DFT (PBEsol) predicts that Ta3Zr3Sn2 (#25) has an atomic volume of 19.7 Å³/atom.
DFT (PBE) predicts that the (11-20) NaNCO surface (#160) (6.9 Å thick layer) has an ionisation energy of 6.17 eV.
AM05 predicts that LaCu2 (P6/mmm) (remark: doubtful: it includes the strain energy of another functional's geometry) has a formation enthalpy of -0.10 eV atom⁻¹.
HSE06@PBE predicts that ilmenite-type zinc metasilicate has a calculated VBM–CBM gap of 5.47 eV.
DFT (PBEsol) gives the (111) surface of AuCu3-type ScIn3 (Pm-3m) (10.3 Å film) a work function Φ of 4.15 eV.
WC predicts that a sheet of TaSnS4 (remark: doubtful) has a density of states within about 0.4 eV of the Fermi energy of 0.306 states/eV per atom.
mBJ gives GeSi3O8 (#12) a calculated width of the largest electronic gap close to EF of 5.543 eV and a calculated ε(lowest unoccupied) − ε(highest occupied) of 5.543 eV.
PW91 predicts that Pb8Se3STe4 (#166) has a hole conductivity effective mass (directional harmonic mean) of 0.101 m₀.
DFT (PBE) predicts that AlBAsSb (#160) has a density of states within about 0.2 eV of the Fermi energy of 0.194 states/eV per atom and a mean Fermi speed of 3.904 10⁵ m/s.
GW (G0W0 from PBE) predicts that Sn3SiC4 (#215) has a calculated VBM–CBM gap of 2.04 eV.
DFT (PBEsol) predicts that dinickel boride (Ni2B) (#140) has a formation enthalpy of -0.35 eV atom⁻¹. Experiment gives it a formation enthalpy of -63.8 kJ/mol (tetragonal, 298 K).
DFT (PBE) gives TiAl (Pmmm) (remark: doubtful: it includes the strain energy of another functional's geometry) a formation enthalpy of -0.19 eV atom⁻¹. As measured, TiAl (P4/mmm) has a formation enthalpy of -80.2 kJ/mol.
DFT-LDA gives the (001) surface of rock-salt HfC (Fm-3m) (6.9 Å film) a work function Φ of 4.21 eV. As measured, HfC (Fm-3m) has a work function of 3.3 eV (approximate value).
PBE+D3(BJ) predicts that O_N (site 3 of 3) in Ga2Al2N3P (#6) (1 out of 12) (remark: doubtful: it includes the strain energy of another functional's geometry) has a substitutional energy of -1.29 eV.
DFT (PBEsol) predicts that the (111) cubic barium chloride surface (8.5 Å thick layer) has an EA of 1.63 eV.
DFT (PBE) gives the (010) Pd2Al surface (#62) (4.1 Å thick layer) a density of states within about 0.2 eV of the Fermi energy of 0.449 states/eV per atom.
r2SCAN meta-GGA gives the (001) SC16 aluminum arsenide surface (10.4 Å thick layer) an ionisation energy of 5.70 eV. Experiment gives AlAs (F-43m) an ionisation energy of 6 eV.
PBE+D3(BJ) predicts that Hg substituting for In (site 1 of 7) in In7As6Sb (R3m) (14.3% Hg) (remark: doubtful) has a total magnetization of the cell of 0.242 μB and a largest local magnetic moment (spin contribution) of 0.097 μB.
vdW-DF-cx predicts that the (11-20) Al2PAs surface (#160) (7.9 Å thick layer) has an ionisation energy of 5.45 eV.
DFT-LDA gives the (11-20) Ge3Si surface (#160) (hydrogen-terminated film, 11.8 Å thick) a nucleus-to-nucleus film thickness excluding hydrogen atoms of 9.866 Å and a smallest separation between two non-hydrogen atoms of 2.372 Å.
r2SCAN meta-GGA predicts that In6Ga4Al2As9N3 (#156) has a density of states within about 0.4 eV of the Fermi energy of 0.086 states/eV per atom.
DFT (PBE) gives a neutral B vacancy (next to 3 N and 1 P) in B2NP (R3m) (28-atom cell, from the pure elements) (remark: doubtful: it includes the strain energy of another functional's geometry) an E_f of 1.04 eV.
DFT (PBEsol) gives TaWN2 (Pmm2) a density of states within about 0.4 eV of the Fermi energy of 0.375 states/eV per atom.
r2SCAN+SOC gives Th2Al (#140) a calculated VBM–CBM gap of 0.00 eV. As measured, it has a band gap of 0 eV (C16 (Al2Cu type), a metal, no gap).